Computed values

[evGW0@r²SCAN] BSe in Fmm2: computed minimum direct energy gap = 4.442 eV
[DFT (LDA)] Mn2Au10AlIn in I4/mmm: magnetic moment = 0.61 μ_B/atom
[DFT-PBEsol] MgCeCu2 in P63/mmc, (10-10)-oriented surface, 3.9 Å thick layer: average nearest-neighbor distance = 2.535 Å, slab thickness between the outermost nuclei = 2.937 Å, smallest interatomic separation = 2.408 Å
[PBE0] wolframite-type ScTaO4 in P2/c, Ag-for-Sc substitution (Ag_Sc), with 12.5% silver: computed largest gap near EF = 3.326 eV, computed gap between the highest occupied and lowest unoccupied levels = 2.836 eV, total spin moment per cell = 2 μ_B, largest on-site spin moment = 0.890 μ_B
[DFT-HSE06] SrMg2As2 in P-3m1: formation energy from the elements = -1.10 eV per atom
[DFT-r2SCAN] K2NiF4-type Sr2TiO4: volume per atom = 13.7 A^3/atom; vs measured: volume = 13.58 Å³/atom (diffraction)
[DFT-PBEsol] AlB7P6As2 in P3m1, neutral B interstitial (B_i), 48-atom supercell: electronic DOS in a window of about ±0.4 eV centered on the Fermi energy = 0.122 states/eV per atom
[DFT-HSE06] Pb7SSe4Te2 in Fmm2, In-for-Pb substitution (In_Pb) (site 3 of 7), sublattice concentration 1/14 (remark: doubtful): total spin moment per cell = 0.000 μ_B, largest on-site spin moment = 0.000 μ_B